Calculated properties

In the lab, IrSi3 (P63mc) shows a volume of 13.57 Å³/atom (diffraction). r2SCAN+rVV10 gives hexagonal iridium trisilicide (P63mc) a volume of 15.3 Å³ per atom. Experimentally, SrTiO3 (Pm-3m) has a volume of 11.91 Å³/atom (diffraction). revPBE+D3 gives tausonite (STO) a volume of 12.0 Å³ per atom. Experiment gives NaNO2 (Imm2) a volume of 13.83 Å³/atom (diffraction). revPBE+D3 predicts that ferroelectric sodium nitrite has a volume of 13.7 Å³ per atom. Measurements on LaIr2 (Fd-3m) find a volume of 18.92 Å³/atom (diffraction). DFT-LDA gives LaIr2 (Fd-3m) a volume of 18.2 Å³ per atom.